Computed values

Pt2Al3Si (platinum aluminum silicide) [Pn-3m], (221) slab by r²SCAN → surface energy per unit area 1.48 J/m2
ordered NiSb0.25As0.75 [Cmcm] by PBEsol → calculated density 8.25 g/cc, signed distance to the hull of all other phases (positive above) 23 meV per atom, DOS(EF) 0.56 per eV per atom
Cu3WO6 [R-3] by r2SCAN+U → computed Eg 0.75 eV
ZnInHfN3 (zinc indium hafnium nitride) [Pm] by r²SCAN → calculated density 8.37 g/cc, signed distance to the hull of all other phases (positive above) 64 meV per atom, energy of cohesion 4.85 eV per atom, DOS(EF) 0.07 per eV per atom
Ba2Fe3IrAs4 [C222], double counting: fixed, bands: r2scan, kelvin: 600 by r2SCAN+DMFT at 600 K with a fixed double counting, paramagnetic → energy gap from paramagnetic DMFT 0.0 eV, DMFT mass enhancement 1.37, Sommerfeld constant per formula unit calculated within DMFT 11.8 mJ/(mol K²), DMFT long-time local moment along one axis in the paramagnetic state, maximum over sites 0.32 μ_B, maximum instantaneous local moment along a single axis (DMFT) 1.80 μ_B
Cu2Ta2Se5 [P21] by r2SCAN+rVV10 → ΔHf -0.69 eV per atom
RuO3 (ruthenium oxide) [Pnma] by r2SCAN+rVV10 → ΔHf -0.81 eV per atom
Pd4H3 [Pm-3m] by the RPA on the volume (on r2SCAN's orbitals) → RPA equilibrium volume 9.52 Å3/atom
Ru3P4 (ruthenium phosphide) [Pbam] by r2SCAN+rVV10 → calculated density 6.96 g/cc, signed distance to the hull of all other phases (positive above) 145 meV per atom, energy of cohesion 5.42 eV per atom, DOS(EF) 0.40 per eV per atom
Mn6PtSi (manganese platinum silicide) [P-6m2], (0001) slab by r²SCAN → surface energy per unit area 1.49 J/m2
CaMo4Au2 intermetallic [I4/mmm] by r²SCAN → largest atomic magnetic moment 0.96 μ_B, μ0M 0.00 T, abs((N_↑ − N_↓)/(N_↑ + N_↓)) at EF 0.00 %, lowest energy among non-FM spin configurations, referenced to FM -41 meV per magnetic atom
Si3PS [C2/m] by r2SCAN+rVV10 → ΔHf -0.21 eV per atom
AlVO(BO3) [P2_1/c] by r2SCAN+U → ΔHf -2.80 eV per atom
Mo2CoB2 (molybdenum cobalt boride) [P4/mbm] by r²SCAN → calculated density 8.78 g/cc, signed distance to the hull of all other phases (positive above) 78 meV per atom, energy of cohesion 6.06 eV per atom, DOS(EF) 0.52 per eV per atom
LaMnPO [P4/nmm] by HSE06 → largest atomic magnetic moment 4.09 μ_B, μ0M 0.00 T [measured: ordered moment 3.2 μB (ZrCuSiAs type, for Mn)]
Cu2ZnNiO5 (copper zinc nickel oxide) [P1] by r2SCAN+U → ΔHf -0.97 eV per atom
FeVO3 (iron vanadium oxide) [R3c] by a study of an altermagnet's splitting in HSE06 (with r2SCAN+U's k-mesh correction) (remark: from a coarse k-mesh) → average altermagnetic splitting ⟨ΔE⟩ from HSE06 0.046 eV
HfWC2 [P63/mmc] by r²SCAN → ΔHf -0.61 eV per atom
AgGeIO6 [P312] by r2SCAN+rVV10 → net magnetization 0.00 μ_B/atom
Nb3S4 (niobium sulfide) [P6_3mc] by r2SCAN+rVV10 → atomic volume 17.7 Å3/atom
beta-SeO2 [Pmc21] by HSE06 → computed min. direct gap 5.45 eV
La3MoS6 (lanthanum molybdenum sulfide) [Pnnm] by HSE06+D3 → largest atomic magnetic moment 1.97 μ_B, μ0M 0.00 T, lowest energy among non-FM spin configurations, referenced to FM -1 meV per magnetic atom
theta-Al2O3 [C2/m], no spin by r²SCAN → atomic volume 9.4 Å3/atom [measured: Al2O3 (C2/m): volume 9.37 Å³/atom (diffraction)]
SrCaV2O6 [Pmc21] by constrained RPA (on r2SCAN's bands without spin) → on-site exchange interaction J of the frontier d bands in the constrained random-phase approximation 0.41 eV, energy cost of moving an electron between two ions divided by the hopping broadening of its orbitals 0.98, U/W (cRPA, frontier d bands) 1.43, Hubbard parameter U of the frontier d bands in the constrained random-phase approximation 3.3 eV